Calculated properties

We ran HSE06 hybrid DFT on monoclinic Y4Hf3Zr3O18 (Cm, monoclinic) (pressure: 5 GPa) and found that its theoretical direct gap Eg,dir is 4.519 eV and its direction-averaged hole mass mh (harmonic mean) is 1.275 m₀. When triclinic C6F8O4 (P-1, triclinic) (+1.5% [100] uniaxial strain) is calculated with GLLB-SC, the theoretical energy band gap is 5.0 eV. When cubic bismuth nickelate (Pm-3m, cubic) is calculated with SevenNet-l3i5 (machine-learned potential) (remark: without LO-TO splitting), the ω_max(Γ) is 622 cm⁻¹. When tetragonal HfPdFeGa (I-4m2, tetragonal) is calculated with rev-vdW-DF2, the electronic density of states near the Fermi level (within about 0.4 eV) is 0.563 states/eV per atom and the maximum site-projected spin moment is 1.260 μ_B. We ran r2SCAN+D3(BJ) on triclinic Nb2MoWS6Se2 (P1, triclinic) (biaxial ε∥ = -3%, (001) plane) and found that its cell parameter a is 6.217 Å, its b-axis lattice constant is 6.385 Å, its c-axis lattice parameter is 6.581 Å, its mass per unit volume is 6.208 g/cm3, its mean distance to the closest neighbouring atom is 2.427 Å and its minimum first-shell distance around Nb is 2.425 Å. We ran BEEF-vdW on monoclinic Co2Nb3Ge4 (C2/m, monoclinic) (remark: doubtful: it includes the strain energy of another functional's geometry) and found that its E_f is -0.2 eV atom⁻¹. We ran BEEF-vdW on MnPd5 (Amm2) and found that its total magnetic moment per atom is 0.9 μ_B/atom. We ran PET-MAD-S 1.6 (machine-learned potential) on monoclinic cesium tetrafluoroarsenate(III) (C2, monoclinic) and found that its atomic volume is 21 Å^3/atom. In the lab, CsAsF4 (P21) shows a volume of 21.10 Å³/atom (diffraction). We ran DFT (PBEsol) on orthorhombic VAg2 (Immm, orthorhombic) (remark: not the ground state; doubtful) and found that its mass per unit volume is 9.628 g/cm3, its mean distance to the closest neighbouring atom is 2.682 Å, its cell parameter a is 2.682 Å, its b-axis lattice constant is 4.157 Å, its c-axis lattice parameter is 8.251 Å and its average of the 12 shortest interatomic distances from the Ag site is 2.793 Å. We ran PET-OMat-S+D3(BJ) (machine-learned potential) on Ga2TeSe (P63mc) (-1.6% biaxial strain in the (0001) plane) and found that its atomic volume is 27 Å^3/atom. We ran DFT (PBEsol) on 4H-germanium (under +1.5% shear between [0001] and [11-20]) and found that its total energy per atom referenced to zero strain is 0.597 meV atom⁻¹ and its tangential stress is 0.572 GPa. We ran MS-B86bl on ZrPd2NiSi4 (Pm) (+2.25% biaxial strain in the (100) plane) and found that its electronic density of states near the Fermi level (within about 0.2 eV) is 0.388 states/eV per atom. When tetragonal SrZrSb (I4/mmm, tetragonal) (biaxial ε∥ = +3.6%, (001) plane) is calculated with HSE06 hybrid DFT, the electronic density of states near the Fermi level (within about 0.2 eV) is 0.639 states/eV per atom. We ran DFT (PBEsol) on TiMnPtZn (I-4m2) and found that its electronic density of states near the Fermi level (within about 0.4 eV) is 0.961 states/eV per atom, its maximum zone-centre phonon frequency ω_max of the modelled cell is 261.9 cm⁻¹ and its maximum site-projected spin moment is 2.653 μ_B. We ran r2SCAN meta-GGA on Al4SnSb2Se (I-42m) (on the lattice of Ga4SnSb2Se) and found that its direction-averaged hole mass mh (harmonic mean) is 0.294 m₀, its G_VRH is 30.75 GPa, its Young's modulus (Voigt–Reuss–Hill average) is 78.06 GPa, its elastic stiffness constant C11 is 84.17 GPa and its elastic stiffness constant C12 is 43.82 GPa. We ran DFT (PBEsol) on hexagonal ScTiZr6 (P-6m2, hexagonal) and found that its E_f is 0.0 eV atom⁻¹.